* BSi₂As in #122, (001) in-plane biaxial strain of -0.75%: GGA-PBEsol strain-induced change in total energy 1.368 meV per atom, mean in-plane stress σ∥ (positive = tensile) -1.678 GPa
* ordered Mg₀.₅Cd₀.₅SnO₃ in #146: r2SCAN meta-GGA E_f -1.96 eV/atom
* PbGaIO₆ in #149: MACE-MPA-0 (machine-learned potential) bulk elastic modulus 82 GPa
* ordered CdSn₀.₅Si₀.₅P₂ in #82, (110) in-plane biaxial strain of +1.2%: GGA-PBEsol volume 23.3 Å^3/atom
* MgCdGe₂Bi₃As in #1: GGA-PBEsol mass per unit volume 6.522 g/cm^3, average nearest-neighbour interatomic distance 2.606 Å, a-axis length 6.282 Å, unit-cell parameter b 6.547 Å, c 7.503 Å, average distance from As to its 4 nearest neighbors 2.539 Å
* Mg-Sn compound MgSn₅ in #65: GGA-PBEsol (remark: without LO-TO splitting) highest-frequency Γ mode without LO–TO splitting 152 cm^-1
* Ca₂AlTaO₆ (calcium aluminum tantalum oxide) in #148: r2SCAN meta-GGA E_f -3.36 eV/atom
* Na₂YBiO₄ (sodium yttrium bismuth oxide) in #10, under 7.5 GPa pressure: r2SCAN+D3(BJ)-ATM softest optical mode frequency at q = 0 (negative if unstable) 74.93 cm^-1, ε∞ (isotropic average) 4.250, directionally averaged long-wavelength refractive index 2.062
* InSb2O4Br in P4/mmm: MACE-MPA-0 (machine-learned potential) C44 17.02 GPa, ν (Hill average) 0.286, polycrystalline longitudinal sound velocity 4.229 km/s, polycrystalline transverse sound velocity 2.317 km/s, Debye temperature ΘD from the average sound velocity 304.9 K
* ordered Cd₀.₇₅Hg₀.₂₅Se₀.₅S₀.₂₅Te₀.₂₅ in #8: GGA-PBEsol volume 28.8 Å^3/atom
* AgMnInTe₃ (silver manganese indium telluride) in #1, (100) in-plane biaxial strain of -3%: WC magnetic moment per atom 0.00 μ_B/atom
* scheelite-type LuVO4 in I41/a, -0.5% biaxial strain in the (110) plane: r2SCAN meta-GGA static dielectric constant ε0 15.8
* ZnAs₂ (zinc arsenide) in #33, constrained to the ZnP₂ lattice: DFT-LDA calculated bandgap 0.87 eV; vs measured: unstrained ZnAs2 (monoclinic, P21/c): band gap = 1.05 eV (exciton optical spectroscopy)
* TiK₂Cl₂I₄ in #12: HLE16 (remark: doubtful) hole conductivity effective mass (directional harmonic mean) 1.379 m_e
* SnIr₃Ti₃Li₃Si₂ in #44, (100) in-plane biaxial strain of +0.75%: DSH calculated min. direct gap 1.815 eV
* Fe₂Si (iron silicide) in #164: GGA-PBEsol softest optical mode frequency at q = 0 (negative if unstable) 224.8 cm^-1
* ordered Mg₀.₂₅Cd₀.₅Zn₀.₂₅O in #160: r2SCAN meta-GGA volume 13.9 Å^3/atom
* Pt-Co-Al compound Pt₂CoAl₃ in #123, [110] axis strained uniaxially by -0.75%: r2SCAN+SOC density of states N(E) averaged over approximately EF ± 0.2 eV 0.408 states/eV per atom, strain-induced change in total energy 0.472 meV per atom, stress along the uniaxial loading direction (positive for tension) -1.438 GPa
* GaAl2PAs2 in I-4m2, +3.6% biaxial strain in the (001) plane, other dimensions held: GGA-PBEsol calculated bandgap 0.94 eV
* ordered HgSe₀.₅Te₀.₅ in #26: GGA-PBEsol (remark: without LO-TO splitting) highest-frequency Γ mode without LO–TO splitting 166 cm^-1
* HfTi2N2 in C2/m: r2SCAN meta-GGA volume 12.3 Å^3/atom
* BeCd2HgSe4 in Pmm2: GGA-PBEsol CBM effective mass 0.06 m_e
* Cd₂HgBe₂Se₅ (cadmium mercury beryllium selenide) in #160: SevenNet-0+D3(BJ) (machine-learned potential) E_f -0.44 eV/atom
* ordered Ga₀.₅Al₀.₅N in #166, under 3 GPa pressure: TPSSh calculated min. direct gap 4.000 eV